When wurtzite InSb (at 0.5 GPa) is calculated with SevenNet-l3i5 (machine-learned potential), the volume per atom is 36.1 Å^3/atom. In the lab, InSb (F-43m) at ambient pressure shows a volume of 33.98 Å³/atom (diffraction).
We ran PBE+D3(BJ) on ceria (CeO2) (+2% uniaxial strain along [110]) and found that its volume per atom is 13.5 Å^3/atom. As measured, unstrained CeO2 (Fm-3m) has a volume of 13.18 Å³/atom (298 K, diffraction).
We ran DFT-PBE on sphalerite (SZn) and found that its volume per atom is 20.2 Å^3/atom. When it is measured, the volume is 19.78 Å³/atom (diffraction).
We ran MACE-MPA-0 (machine-learned potential) on MnCoPtNi (space group Imma) (-3% biaxial strain in the (001) plane) and found that its volume per atom is 12.5 Å^3/atom.
We ran SevenNet-0 (machine-learned potential) on MgHgSeTe (space group P3m1) and found that its volume per atom is 32.4 Å^3/atom.
When orthorhombic tridymite (O2Si) (space group No. 20) (+4.5% uniaxial strain along [010]) is calculated with revPBE, the volume per atom is 16.6 Å^3/atom. As measured, unstrained O2Si (C2221) has a volume of 15.08 Å³/atom (diffraction).
We ran rev-vdW-DF2 on PtReS4 (space group No. 10) and found that its volume per atom is 18.0 Å^3/atom.
We ran PET-MAD-S 1.6 (machine-learned potential) on GeHfO8SiZr (space group No. 82) (-2.4% uniaxial strain along [001]) and found that its volume per atom is 10.0 Å^3/atom.
When Ag2Li2OI2 (space group I4/mmm) is calculated with DFT-PBEsol, the volume per atom is 20.6 Å^3/atom.
When TiSiC2 (space group P63mc) is calculated with MACE-MPA-0 (machine-learned potential), the volume per atom is 11.9 Å^3/atom.
When Ag2H2PCl (space group Amm2) (at 6 GPa) is calculated with PBE+D3(BJ), the volume per atom is 13.0 Å^3/atom.
We ran rev-vdW-DF2 on Hg2O4S (space group No. 13) (-2% biaxial strain in the (001) plane) and found that its volume per atom is 16.8 Å^3/atom. In experiments on unstrained Hg2O4S (P2/c), the volume is 16.61 Å³/atom (diffraction).
We ran DFT-PBEsol on Al3CoTaTi (space group No. 38) (+1.5% biaxial strain in the (010) plane) and found that its volume per atom is 14.8 Å^3/atom.
When O10Ta3V (space group No. 6) (-1% biaxial strain in the (001) plane) is calculated with SevenNet-0 (machine-learned potential), the volume per atom is 13.6 Å^3/atom.
We ran DFT-PBE on InAl2P3 (space group Cmc21) (-1.5% biaxial strain in the (001) plane) and found that its volume per atom is 22.0 Å^3/atom.
When MgGeN2 (space group R3m) (+0.8% biaxial strain in the (0001) plane) is calculated with DFT-PBEsol, the volume per atom is 12.1 Å^3/atom.
When HfMoSi4Ti2 (space group No. 25) (at 2 GPa) is calculated with DFT-PBE, the volume per atom is 15.3 Å^3/atom.
We ran DFT-PBEsol on LaN2OTa (space group No. 69) (+2% uniaxial strain along [010]) and found that its volume per atom is 13.1 Å^3/atom.
When HMoTi (space group No. 8) is calculated with DFT-PBE, the volume per atom is 11.5 Å^3/atom.
We ran DFT-PBEsol on Pb3Si3Sn2 (space group No. 160) (-2% biaxial strain in the (0001) plane) and found that its volume per atom is 31.6 Å^3/atom.
When ilmenite-type GeO3Zn is calculated with rigid-ion Morse (force field), the volume per atom is 9.7 Å^3/atom.
We ran DFT-PBEsol on N3Ru2Ta4 (space group No. 12) (+1.5% biaxial strain in the (001) plane) and found that its volume per atom is 12.7 Å^3/atom.
We ran PET-OMat-S (machine-learned potential) on NdGa3 (space group Pm-3m) (-0.8% biaxial strain in the (001) plane) and found that its volume per atom is 21.2 Å^3/atom.
When CdMnVO4 (space group Cmcm) is calculated with PBE+U, the volume per atom is 13.7 Å^3/atom.